{"compound": "hexagonal BN", "system": "-1.2% [1-100] uniaxial strain", "method": "HSE06@PBE", "calculated Eg [eV]": 4.85, "measured": "unstrained BN (hexagonal, P63/mmc): band gap = 5.8 eV (298 K)"}
{"compound": "PdCu3Au", "space_group": "Cm", "system": "under 12 GPa pressure", "method": "DFT (PBEsol)", "calculated Eg [eV]": 0.00}
{"compound": "ScInAlN3", "space_group": "P3m1", "method": "DFT (r2SCAN)", "calculated Eg [eV]": 1.33}
{"compound": "ordered Sn0.125Ge0.875", "space_group": "P-4m2", "method": "hybrid DFT (HSE06)", "calculated Eg [eV]": 0.32, "measured": "Sn0.125Ge0.875 (alloy, Fd-3m): band gap = 0.44 eV (film, 295 K, micro-photoluminescence peak of the direct band-edge emission)"}